First-principles data

| formula | space group | system | experiment | method | result |
|---|---|---|---|---|---|
| Hg4O2BrF | C2 | - | - | r2SCAN+rVV10 | volume 19.8 Å³ per atom |
| orthorhombic Pd6Gd3Si4 | Cmmm, No. 65 | pair: Pd Si | - | PET-OMATPES, in a cluster expansion on structures that the potential relaxed and DFT didn't | disordering temperature by a learned potential's cluster expansion 3833 K; share of antisites at 1000 K by a learned potential's cluster expansion 2.5 %; ordering energy by a learned potential's cluster expansion 186 meV per atom |
| trigonal Ga2BO3F3 | P31c, No. 159 | - | - | G0W0 with the Bethe-Salpeter equation (from r2SCAN) | energy of the lowest direct exciton by G0W0 and the Bethe-Salpeter equation 7.29 eV; calculated binding energy of the exciton that the optical gap counts 0.62 eV |
| monoclinic Cs3PuO4(OH)2·3H2O | C2/c, No. 15 | - | volume = 13.76 Å³/atom (293 K, diffraction) | r2SCAN+rVV10 | volume 13.2 Å³ per atom |
| rhombohedral Au3KS2 | R-3m, No. 166 | - | - | HSEsol | volume 28.5 Å³ per atom |
| tetragonal NdLi8C | I4/mmm, No. 139 | - | - | r2SCAN+rVV10 | density 1.67 g/cm³; energy above competing phases 121 meV/atom; states at Fermi level 0.55 per eV per atom |
| tetragonal ordered Hf0.5Zr0.5O2 | P-4m2, No. 115 | - | - | r2SCANh | formation energy -3.77 eV per atom |
| Fe2ZnAl5 | Pnnm | no spin | - | r2SCAN | formation energy -0.11 eV per atom |
| Sr2Ga2B2O5(BO3)2 | C2 | - | - | r2SCAN | formation energy -2.59 eV per atom |
| LiLa2RuO6 | R-3 | double counting: following, kelvin: 600 | - | PBEsol+DMFT at 600 K, paramagnetic | gap of the paramagnet by DMFT 1.2 eV; paramagnet's largest lasting local moment along one axis by DMFT 2.3 μB; largest instantaneous local moment along one axis by DMFT 2.64 μB |
| cubic FeCsO2 | - | transition: Néel | - | r2SCAN+U fit to orders, Monte Carlo | Néel temperature by the fit to orders 946 K |
| orthorhombic Pd2NiZr3 | Cmcm, No. 63 | - | - | r2SCAN | magnetic moment 0.00 μB per atom |
| monoclinic Hf4La2O11 | Cm, No. 8 | - | - | r2SCAN | energy above competing phases 30 meV/atom |
| monoclinic RuLa2Ca4 | C2/m, No. 12 | - | - | r2SCAN | density 3.40 g/cm³; cohesive energy 3.27 eV/atom |
| rhombohedral AlHg3AsTe3 | R3m, No. 160 | - | - | r2SCAN+rVV10 | magnetic moment 0.00 μB per atom |
| cubic IrMgSb | F-43m, No. 216 | - | - | r2SCAN | volume 20.0 Å³ per atom |
| CaY2HfO6 | R3 | - | - | r2SCAN | volume 13.8 Å³ per atom |
| orthorhombic V3OF5 | Pmn2_1, No. 31 | - | - | r2SCAN+U | density 4.09 g/cm³; energy above competing phases 8 meV/atom |
| LaGdN2 | R-3m | - | - | r2SCAN | magnetic moment 1.75 μB per atom |
| monoclinic InCd3RbO5 | P2/m, No. 10 | - | - | r2SCAN | formation energy -1.43 eV per atom |
| β-K2CO3 | - | - | K2CO3 (P21/c): volume = 15.66 Å³/atom (diffraction) | r2SCAN0 | volume 15.3 Å³ per atom |
| rhombohedral WPb3O6 | R3, No. 146 | - | - | PBE | calculated least direct gap 2.43 eV |
| triclinic CoAgF3 | P-1, No. 2 | - | - | r2SCAN+U | calculated band gap 1.84 eV |
| tetragonal EuPbTe2 | P4/mmm, No. 123 | - | - | r2SCAN+rVV10 | magnetic moment 0.00 μB per atom |